TiSe2, nanosheet, in-plane strain: +1.5%, biaxial by PET-MAD-S 1.6 (machine-learned potential) → E(ε) − E(0) 4.236 meV atom⁻¹, average in-plane stress (tensile positive) 1.225 N/m
HgPbSSe in R3m, at p = 2 GPa by GGA-PBEsol → relative change in volume ΔV/V0 -2.865 %
Zn2Y in Fd-3m, with the lattice vectors of HfZn2 by DFT-LDA → DOS near EF (about ±0.2 eV) 0.495 states/eV per atom
InSc2YN4 in P2/m, +1.5% [100]/[010] shear strain by GGA-PBEsol → frequency of the lowest Γ-point optical mode (negative values denote imaginary frequencies) 113.7 cm⁻¹
TiAsCl in P3m1 by PBE+D3(BJ) (remark: doubtful) → εs 45.6
ordered Ge0.5Si0.5N in R3m, under biaxial strain of -1% in the (0001) plane by MACE-MPA-0+D3(BJ) (machine-learned potential) → mean atomic volume 12.9 A^3/atom
Ni3S2 in R32, -1.5% biaxial strain in the (0001) plane by MACE-MPA-0 (machine-learned potential) (remark: without LO-TO splitting) → maximum zone-center phonon frequency (no LO-TO splitting) 298 cm⁻¹; vs observed: unstrained Ni3S2 (R32): highest zone-centre phonon = 351 cm⁻¹ (Raman)
AuHO2, sheet, +1.5% uniaxial strain along a shortest lattice vector, other dimensions held by PBE0@PBE → calculated energy gap 3.62 eV
SrFe2ZrO6 in R32 by r²SCAN → calculated energy gap 0.00 eV
AlYLu2O6 in I4/m by MACE-MPA-0 (machine-learned potential) → mean atomic volume 12.1 A^3/atom
WC-type MoP by revPBE → mean atomic volume 14.7 A^3/atom; vs observed: volume = 14.35 Å³/atom (diffraction)
TaScO4 in P-4m2 by GGA-PBEsol → formation energy per atom -3.17 eV/atom
Sr2CsAsI2 in P-6m2 by PET-MAD-S 1.6 (machine-learned potential) → mean atomic volume 40.8 A^3/atom
TiBa3O5 in I4/mcm, (110) in-plane biaxial strain of +1%, no out-of-plane cell relaxation by vdW-DF2 (remark: doubtful) → directional harmonic mean hole mass ⟨1/mh*⟩⁻¹ 1.381 mₑ
In3Au7 in C2 by PET-OMat-S (machine-learned potential) → frequency of the lowest Γ-point optical mode (negative values denote imaginary frequencies) 12.90 cm⁻¹
InN in F-43m by PBE+D3(BJ) (remark: without LO-TO splitting) → maximum zone-center phonon frequency (no LO-TO splitting) 451 cm⁻¹; vs observed: InN (F-43m): highest zone-centre phonon = 457 cm⁻¹ (film, Raman scattering)